Compound	Space group	Case	Functional	Result	experimental value
Ag4SbAs	P4mm	-3% uniaxial strain along [100]	PBEsol	density of states within about 0.2 eV of the Fermi level 0.414 states/eV per atom	-
zinc blende ZnS	F$\bar{4}$3m	-	PBE	volume 20.0 Å³/atom	volume 19.09 Å³/atom (diffraction)
NbRu2Ti	Fm-3m	-	PET-MAD-S 1.6 (machine-learned potential)	volume 15.4 Å³/atom	-
fcc scandium	-	-	MACE-MPA-0 (machine-learned potential)	volume 24.7 Å³/atom	volume 23.41 Å³/atom (diffraction)